orthorhombic BiMoN₃ (space group Cmcm); mBEEF; volume 14.7 Å3/atom
triclinic GaPOSeS₂ (space group P1); PBEsol; volume 21.4 Å3/atom
orthorhombic Al₂S₂BrI (space group Pmm2); optB88-vdW; volume 24.9 Å3/atom
monoclinic KMgCdInSe₂S₂ (space group C2); r2SCAN-L; volume 27.9 Å3/atom
monoclinic GaVO₄ (space group C2/m); r2SCAN+D3(BJ); volume 11.2 Å3/atom
tetragonal Cd₂AsAt (space group I4̄2d); r2SCAN; volume 35.2 Å3/atom
C40 CrSi2 (space group P6222), at 10 GPa; r2SCAN; volume 11.1 Å3/atom; vs lab value: CrSi2 (P6422) at ambient pressure: volume 12.02 Å³/atom (diffraction)
rock-salt TaC (space group Fm-3m), -1.6% biaxial strain in the (110) plane; r2SCAN; volume 10.9 Å3/atom; vs lab value: unstrained TaC (Fm-3m): volume 11.04 Å³/atom (diffraction)
cadmoselite (CdSe); r2SCAN+D4; volume 28.5 Å3/atom; vs lab value: volume 28.05 Å³/atom (diffraction)
rhombohedral NbS₂ (space group R3̄m); optB88-vdW; volume 20.2 Å3/atom
trigonal TiAs₂O₆F₂ (space group P3̄m1); rVV10; volume 14.2 Å3/atom
Ni3PdIn8 (space group Pm-3m); MACE-MPA-0 (machine-learned potential); volume 20.9 Å3/atom
orthorhombic In₃AlN₂Sb₂ (space group Pmm2); r2SCAN+SOC; volume 22.3 Å3/atom
scheelite-type ScVO₄ (space group I4₁/a), -1.5% (001) biaxial strain; HSE06; volume 10.2 Å3/atom; vs lab value: unstrained ScVO4 (I41/amd): volume 11.79 Å³/atom (296 K, diffraction)
tetragonal KAcPH (space group P4/nmm); SevenNet-0 (machine-learned potential); volume 23.8 Å3/atom
monoclinic NaIrSeS (space group Cm); r2SCAN; volume 19.1 Å3/atom